formula & space group & case & theory & remark & atomic volume [Å³ per atom] & measured \\
\hline
orthorhombic Co2ZrSnH6 & No. 38 & under biaxial strain of +0.8% in the (001) plane & PBEsol & - & 8.5 & - \\
GeSe2 & Fdd2 & +2.25% biaxial strain in the (001) plane & SevenNet-0 (machine-learned potential) & doubtful: it relaxed to a cell whose proportions differ from the given one's by over 8% & 36.4 & - \\
trigonal BaLi2S2 & No. 164 & - & PBE+D3(BJ) & - & 22.3 & - \\
Ca2TiMoO6 & Fm-3m & - & PET-OMat-S (machine-learned potential) & - & 12.3 & - \\
PtAl2 & P4/mmm & - & MS2 & - & 17.5 & PtAl2 (Fm-3m): volume = 17.20 Å³/atom (diffraction) \\
orthorhombic ScVNb2O8 & No. 21 & - & PBEsol & - & 12.5 & - \\
rhombohedral AuAlO2 & No. 166 & - & PBEsol & - & 10.8 & - \\
monoclinic W4S5Te3 & No. 6 & under 4 GPa & PBE+D3(BJ) & - & 18.7 & - \\
rock-salt hafnium(III) nitride & - & under biaxial strain of -1% in the (001) plane & PBEsol & - & 11.1 & unstrained HfN (Fm-3m): volume = 11.53 Å³/atom (diffraction) \\
monoclinic AlIn2Ga3N6 & No. 8 & uniaxial strain ε = +1% along [100] & GFN1-xTB (tight binding) & - & 14.2 & - \\
monoclinic TiSi2O6 & No. 15 & - & r2SCAN & - & 11.7 & - \\
trigonal WTaS3Se & No. 156 & - & PBE+D3(BJ) & - & 18.7 & - \\